Simulation summary

DFT-HSE06 predicts that a sheet of CuScAsCl in R3m (2 layers) has a calculated band gap of 0.00 eV. DFT-r2SCAN predicts that monoclinic Sn2Pb2Si4C5Ge3 in Pm has a calculated band gap of 0.00 eV. HSE06@PBE gives Al2SbAs in Pmc21 a calculated band gap of 1.46 eV. DFT-PBE predicts that tetragonal lead dibromide in P4_2/mnm has a calculated band gap of 2.48 eV. As measured, PbBr2 (Pnma) has a band gap of 4.1 eV (8 K, two-photon excitation spectroscopy).